Simulation summary

trigonal K3NdSb2O6 (space group P-3)
functional: DFT (r2SCAN)
volume: 19.6 Å³ per atom

Sm2Al3Ge4 (space group Cmce)
functional: DFT (r2SCAN)
volume: 19.7 Å³ per atom

monoclinic Fe13Co2 (space group C2/m)
functional: DFT (r2SCAN)
volume: 11.6 Å³ per atom

orthorhombic Lu3TaO7 (space group C222_1)
functional: DFT (r2SCAN)
volume: 12.8 Å³ per atom

orthorhombic KTaB2O6 (space group Pmn2_1)
functional: DFT (r2SCAN)
volume: 13.5 Å³ per atom

FeSi (space group Pm-3m)
functional: DFT (r2SCAN)
volume: 10.1 Å³ per atom

monoclinic Ag2ZnGeTeS3 (space group Cm)
functional: DFT (r2SCAN)
volume: 23.4 Å³ per atom

tetragonal Sc2TiIr5B2 (space group P4/mbm)
functional: r2SCAN+rVV10
volume: 13.5 Å³ per atom

orthorhombic Ho3GaS6 (space group Cmc2_1)
functional: DFT (r2SCAN)
volume: 22.5 Å³ per atom

monoclinic Si(NH2)2F2 (space group C2/m)
functional: r2SCAN+D4
volume: 7.5 Å³ per atom

NaZn2InTe4 (space group I-42m)
functional: HSE06+D3
volume: 31.4 Å³ per atom

CdSnSbAs (space group Cc)
functional: r2SCAN+rVV10
volume: 31.0 Å³ per atom

cubic CaSnF6 (space group Fm-3m)
functional: DFT (r2SCAN)
volume: 18.7 Å³ per atom

orthorhombic Ta8B11 (space group Imm2)
functional: DFT (r2SCAN)
volume: 10.4 Å³ per atom

monoclinic Ti6C2O (space group C2/m)
functional: DFT (r2SCAN)
volume: 13.0 Å³ per atom

YbTe (space group Fm-3m)
functional: DFT (r2SCAN)
volume: 30.9 Å³ per atom
measured: volume = 32.31 Å³/atom (diffraction)

tetragonal TiRhAl5 (space group P4/mmm)
functional: DFT (r2SCAN)
volume: 15.9 Å³ per atom

orthorhombic BaSn2S5 (space group Pccn)
functional: DFT (r2SCAN)
volume: 26.0 Å³ per atom
measured: volume = 25.21 Å³/atom (293 K, diffraction)

monoclinic CuBTeS (space group Cc)
functional: DFT (r2SCAN)
volume: 17.6 Å³ per atom

monoclinic AgCd2GaS4 (space group Cm)
functional: hybrid DFT (HSE06)
volume: 23.7 Å³ per atom
measured: AgCd2GaS4 (Pmn21): volume = 23.30 Å³/atom (293 K, diffraction)

monoclinic Ba2Zn2Sb3 (space group C2/m)
functional: r2SCAN+rVV10
volume: 31.3 Å³ per atom

MnSb2O4 (space group P42/mbc)
functional: DFT (r2SCAN)
volume: 16.3 Å³ per atom

tetragonal SnGeO4 (space group I4_1md)
functional: DFT (r2SCAN)
volume: 10.7 Å³ per atom

tetragonal TcAlSi (space group I4mm)
functional: r2SCAN+rVV10
volume: 13.3 Å³ per atom